First-principles data

Q: What does LDA give for As substituting for Te (site 3 of 3) in Cd4ZnSe2Te3 (C2) (1 in 9) (remark: doubtful: it includes the strain energy of another functional's geometry)?
A: The substitutional energy is 1.26 eV.

Q: What does PBEsol give for InSbTe2 (R-3m)?
A: The ΔH_f is -0.17 eV atom⁻¹.

Task: estimate the r²SCAN result for TlBaSb (10-10) (No. 186) (8.4 Å film).
Answer: VBM depth below vacuum 3.19 eV

Q: What does r²SCAN give for a (110) film of NbNi2Sn (about 11 Å thick, with Al for the outermost Sn)?
A: The workfunction is 4.46 eV.

Task: estimate the rVV10 result for a two-dimensional (2D) nanosheet of Pt2SSe2Te (No. 4) (2 layers).
Answer: hole effective mass (harmonic mean over directions) 1.021 m0

Task: estimate the r2SCAN+D3(BJ) result for Gd_Ta (site 2 of 2) in 6R-tantalum diselenide (1 in 8).
Answer: density of states N(E) averaged over approximately E_F ± 0.4 eV 0.413 states/eV per atom, spin polarization near the Fermi level 7.86 %, M_tot per cell 7.313 Bohr magnetons and highest spin moment of any atom 6.802 Bohr magnetons

Experimentally, SrP2 (P21/c) has a = 6.12, b = 11.818, c = 7.441 Å (on the paper's own axes).
Task: estimate the PBEsol result for SrP2 (No. 14).
Answer: unit-cell parameter a 6.059 Å, lattice parameter b 11.72 Å, unit cell dimension c 7.371 Å, density ρ 3.543 g/cm3, mean NN distance 2.479 Å and conventional unit cell angle β 126.5 degrees

Task: estimate the HSE06 result for vanadium substituting for Si in alpha-cristobalite silica (1 in 8).
Answer: unit-cell parameter a 5.151 Å, unit cell dimension c 7.103 Å, ⟨d_NN⟩ (dopant site, 4-fold coordination) 1.765 Å and volumetric strain based on volume per atom 3.869 %

Q: What does r²SCAN give for Co3Fe (100) (No. 139) (7.0 Å film)?
A: The surface energy γ is 2.50 J/m².

Task: estimate the PBEsol result for TaPd5Ag2 (Fmmm).
Answer: volume per atom 15.3 Å^3/atom

Q: What does HSEsol+SOC give for YSc2GaO (Cmcm) (remark: doubtful: it includes the strain energy of another functional's geometry)?
A: The mixing energy relative to Y3GaO and Sc3GaO in the Cmcm structure is 58.35 meV/atom.

Task: estimate the PBEsol result for Ge4Sn4SeS3Te4 (No. 6).
Answer: ΔH_f -0.26 eV atom⁻¹

Task: estimate the PBEsol result for NiPt2Ti3Si3 (010) (No. 44) (12.2 Å film).
Answer: theoretical E_g 0.28 eV

Q: What does LDA give for Ga6As4PSb (No. 1) (remark: doubtful: it includes the strain energy of another functional's geometry)?
A: The mixing energy relative to Ga6P5Sb and Ga6As5Sb in the Cm structure is 8.140 meV/atom.

Task: estimate the r²SCAN result for In substituting for Mn in MnCr2SnO6 (R3) (1 in 4).
Answer: unit-cell parameter a 5.198 Å, unit cell dimension c 13.90 Å, ⟨d_NN⟩ (dopant site, 6-fold coordination) 2.186 Å and volumetric strain based on volume per atom 1.691 %

Task: estimate the HSE06 result for Fe2NiSe4 (No. 12) (remark: doubtful).
Answer: theoretical E_g 0.00 eV

Task: estimate the HSE06 result for Ir4FeRu4 (100) (No. 139) (8.0 Å film).
Answer: theoretical E_g 0.00 eV

Task: estimate the r2SCAN+D3(BJ) result for a two-dimensional (2D) nanosheet of Y2OBr2 (No. 12) (1 layer).
Answer: E_vac − E_CBM 4.17 eV

Task: estimate the HSE06 result for the (010) surface of Hg2Zn3Se4Te (R3m) (4.2 Å film).
Answer: theoretical minimum direct band gap 2.483 eV

Task: estimate the SG4 result for GaIr4Sc5 (110) (No. 123) (9.1 Å film).
Answer: theoretical E_g 0.00 eV

Q: What does HSE06 give for neutral Vac_W (site 2 of 4) in W4VTiN6 (No. 6) (24-atom cell)?
A: The density of states N(E) averaged over approximately E_F ± 0.4 eV is 0.085 states/eV per atom.

Task: estimate the SevenNet-l3i5 (machine-learned potential) result for Cu_Zn (next to 4 S) in Zn2Mg2S3Se (No. 160) (1 in 8).
Answer: substitutional energy 1.52 eV

Q: What does HSE06 give for neutral Zn_Ti (site 2 of 4) in In2ZnTi9 (No. 123) (24-atom cell)?
A: The density of states N(E) averaged over approximately E_F ± 0.4 eV is 0.840 states/eV per atom.

Task: estimate the r²SCAN result for S_Se (3-fold site) in Zr4LaSe8 (No. 166) (1 in 16).
Answer: density of states N(E) averaged over approximately E_F ± 0.4 eV 0.417 states/eV per atom